Calculated properties

Crystal  Symmetry  Case  Method  Remark  Result  lab value
PdCo3Si4  R3  -  GFN1-xTB (tight binding)  -  volume per atom 12.3 Å³/atom  -
Cu3NiRu  I4mm  -  MACE-MPA-0 (machine-learned potential)  -  elastic tensor component C44 101.4 GPa; Poisson's ratio (Voigt–Reuss–Hill average) 0.334; longitudinal acoustic velocity (polycrystalline average) 5.078 km/s; aggregate shear-wave velocity VS 2.538 km/s; Debye temperature derived from elastic moduli 368.4 K  -
As  Cmce  substitutional zinc, on 1 of 24 sublattice sites  PET-OMat-S (machine-learned potential)  doubtful: it includes the strain energy of another functional's geometry  substitution energy 0.58 eV  -
ordered Ga0.75Al0.25N  P3m1  substitutional phosphorus on the nitrogen site (site 1 of 4), on 1 of 16 sublattice sites  DFT (PBE)  doubtful: it includes the strain energy of another functional's geometry  substitution energy 2.80 eV  -
ordered Hf0.5Zr0.5O2(100) surface  P21  15.1 Å slab  DFT (PBEsol)  -  calculated lowest direct band-gap energy E_dir 3.490 eV  -
CdI2-type HfSe2  -  nanosheet, thickness 1 layer  DFT (PBE)  -  calculated Eg 0.76 eV  HfSe2 (P-3m1): band gap 1.13 eV (n-type)
TiZnO2Cl2  -  substitutional bromine on the chlorine site (next to 2 Ti) in a sheet, on 1 of 8 sublattice sites  DFT (PBEsol)  doubtful: it includes the strain energy of another functional's geometry  substitution energy 0.32 eV  -
C40 NbSi2(0001) surface  -  8.8 Å slab  DFT (PBE)  -  mean density of states in a window of roughly ±0.2 eV centred on EF 0.750 states/eV per atom  -
GaIn5As3P3  Pm  -  PBEsol+D3(BJ)  doubtful: it includes the strain energy of another functional's geometry  In5GaP6–In5GaAs6 mixing energy (Pm endmembers as reference) 5.196 meV per atom  -
W3NbTe8  Pm  -  PET-MAD-S 1.6 (machine-learned potential)  doubtful: it includes the strain energy of another functional's geometry  enthalpy of formation -0.18 eV atom⁻¹  -
CuAl(11-20) surface  P-6m2  6.9 Å slab  PET-MAD-S 1.6 (machine-learned potential)  -  specific surface energy 1.35 J m⁻²  -
TiGe2O6  C2  (001) surface, 5.8 Å film  r2SCAN+rVV10  -  electron affinity 4.50 eV  -
γ''-NbNi3(100) surface  I4/mmm  7.3 Å slab  DFT (r2SCAN)  doubtful: it includes the strain energy of another functional's geometry  specific surface energy 2.81 J m⁻²  -
NiFe5C2  C2  -  DFT (PBE)  -  net magnetization 1.20 μ_B/atom  -
ordered PtSe0.5S1.5  -  nanosheet  PW91  doubtful: it includes the strain energy of another functional's geometry  ΔE_mix vs. isostructural 2D PtS2 and 2D PtSe2 6.667 meV per atom  -
antiperovskite Ca3NBi  Pm-3m  -  r2SCAN+rVV10  -  compression modulus 62 GPa  -
PdNbSi(001) surface  Pnma  15.0 Å slab  DFT (LDA)  -  calculated Eg 0.00 eV  -
FeCo  -  (001) slab, t_film ≈ 8 Å, surface ∥ parent {110}_cubic, outermost Fe → Ru  DFT (PBE)  -  mean density of states in a window of roughly ±0.2 eV centred on EF 1.025 states/eV per atom; spin polarization near the Fermi level -34.73 %; max. atomic spin moment ms 2.714 μB  -
MoW2S3Se3  Cm  -  PBE+D3(BJ)  -  a-axis lattice constant 16.71 Å; unit cell dimension b 3.217 Å; unit cell dimension c 6.500 Å; crystallographic density Dx 7.891 g cm⁻³; average nearest-neighbour interatomic distance 2.447 Å; β (conventional cell) 106.4 degrees  -
MoW3S4Se4  Pm  neutral selenium-on-tungsten antisite defect (site 1 of 3), relative to the pure elements, supercell of 24 atoms  PET-OMat-S+D3(BJ) (machine-learned potential)  -  E_form 5.05 eV  -
ordered In0.4Al0.6As(11-20) surface  R3m  8.3 Å slab  DFT (r2SCAN)  -  calculated lowest direct band-gap energy E_dir 1.745 eV  -
Sn2InAu  -  (110) slab, thickness ≈ 7 Å, indices referred to the ordered cell, Pd substituted for the outermost In  DFT (PBEsol)  -  average nearest-neighbour interatomic distance 2.820 Å; vertical height h between the lowest and highest atoms 4.917 Å; nearest-neighbour distance from a substitution site to the rest of the slab 2.684 Å  -
ordered ZnS0.5Te0.5(11-20) surface  R3m  8.2 Å slab  DFT (PBE)  -  electron affinity 3.70 eV  -
ordered Si0.5Ge0.5(100) surface  Pnma  H-terminated 9.8 Å slab  hybrid DFT (HSE06)  -  valence band maximum below the vacuum level 4.84 eV  -
Ga8Te4SeS3  P3m1  -  PET-OMat-S+D3(BJ) (machine-learned potential)  -  G_VRH 17.36 GPa; Hill-averaged Young's modulus 43.57 GPa; highest Gamma-point phonon wavenumber of the calculated cell 306.3 cm^-1  -
V2CB  -  (110) film, about 8 Å thick ({100} on the underlying cubic axes)  DFT (PBEsol)  -  mean density of states in a window of roughly ±0.2 eV centred on EF 0.426 states/eV per atom  -
CoNiSi4  R-3m  In substituting for Si (4-fold site), 1 in 16  DFT (PBEsol)  -  substitution energy 1.60 eV  -
Janus SnSSe  -  -  PBE+D3(BJ)  -  volume per atom 23.9 Å³/atom  -
WSSe  Pm  neutral Se vacancy (site 2 of 4), 24-atom cell  r2SCAN+D3(BJ)-ATM  -  calculated width of the largest electronic gap close to EF 0.381 eV; calculated HOMO-LUMO gap 0.381 eV  WSSe (P3m1): optical gap 1.89 eV (film, 1 layer, 4 K, reflectance contrast and photoluminescence)
BiSbSeTe2  P1  neutral selenium-site vacancy (3-fold site), supercell size: 30 atoms  HSE06@PBE  -  calculated width of the largest electronic gap close to EF 0.343 eV; calculated HOMO-LUMO gap 0.343 eV  -
VMnO4  Pmn21  -  MACE-MPA-0 (machine-learned potential)  -  volume per atom 11.3 Å³/atom  -
ordered Hf0.5Ti0.5Si2  F222  -  DFT (PBE)  -  a-axis lattice constant 4.939 Å; unit cell dimension b 8.464 Å; unit cell dimension c 8.758 Å  -